Computed values

crystal	symmetry	case	method	remark	mean atomic volume [Å^3/atom]	observed
IrPt	Pm-3m	-	r²SCAN	-	15.1	-
Sr3Ag2Zn2As4	P-3m1	-	PET-MAD-S 1.6 (machine-learned potential)	-	24.0	-
Fe5Pt4Mn	P4/mmm	-	GGA-PBEsol	-	13.2	-
Pb2MgCdSn2Se6	C2	-	HSE	-	26.3	-
Sc2Si4O11	P-1	at 1.5 GPa	r²SCAN+rVV10	-	13.9	-
CuAl2S3I	Cm	-	r²SCAN+D4	-	22.0	-
TiIrGa5	P4/mmm	-	GGA-PBEsol	-	16.1	-
PSeO	I4/mmm	-	MACE-MPA-0 (machine-learned potential)	-	15.9	-
ZrRhGa	P-6m2	-	r²SCAN	-	16.8	-
rock-salt indium arsenide	Fm-3m	at 1 GPa	r²SCAN	-	22.7	InAs (F-43m) at ambient pressure: volume = 27.79 Å³/atom (diffraction)
scheelite SrWO4	I41/a	+1.5% uniaxial strain along [110]	GGA-PBEsol	-	14.6	-
zircon scandium vanadate	-	-3% biaxial strain in the (110) plane	HSE	-	11.4	unstrained ScVO4 (I41/amd): volume = 11.79 Å³/atom (296 K, diffraction)
PtZnPb2O6	R3	R3 order with 40% unlike pairs	MACE-MPA-0 (machine-learned potential)	-	14.2	-
V2GaC MAX phase	-	-	HSE	-	11.6	-
Ag5Cu3	P2/m	-0.8% biaxial strain in the (001) plane	GGA-PBEsol	-	14.6	-
MgPd2Ga	Fm-3m	-	HSE	-	15.0	-
CdHfF6	P4/mmm	-1.5% biaxial strain in the (001) plane	SevenNet-0+D3(BJ) (machine-learned potential)	-	20.3	-
CuBSSe	Cc	-	HSE	-	15.5	-
Au5Al	P4/mmm	-	GGA-PBEsol	-	16.6	-
Ta2Mn3Al	Cmmm	+1.2% biaxial strain in the (001) plane	GGA-PBEsol	-	13.6	-
ordered Hf0.5Ti0.5Rh3	P4/mmm	+2.4% biaxial strain in the (001) plane	GGA-PBEsol	-	14.6	-
CdSnSeTe	Amm2	-	rVV10	-	29.6	-
Fe7Pt	I4/mmm	-	LDA	-	11.2	-
CuCd2GaSe4	Pmn2_1	-	r²SCAN	-	25.2	-
Nb2Ti3V4	P-3m1	-1% biaxial strain in the (0001) plane	HSE	-	15.3	-
zinc oxide (ZnO)	R3m	-1% biaxial strain in the (10-10) plane	HSE	-	11.9	unstrained ZnO (P63mc): volume = 11.90 Å³/atom (293 K, diffraction)
AuAgPd2In2	P3m1	-	r²SCAN	-	17.5	-
ScWMo4	C2/m	-	PET-MAD-S 1.6 (machine-learned potential)	-	16.4	-
CrRhAu	P4/nmm	-	r²SCAN	not the ground state; doubtful	14.3	-
BaLa2MgS5	I4/mcm	+1% uniaxial strain along [110]	PET-OMAD-S (machine-learned potential)	-	24.2	-
AuZnGa2	Cmcm	-	PET-OMat-S (machine-learned potential)	-	18.4	-
MnPt4Zn3	Pmmm	-	MACE-MPA-0 (machine-learned potential)	-	14.7	-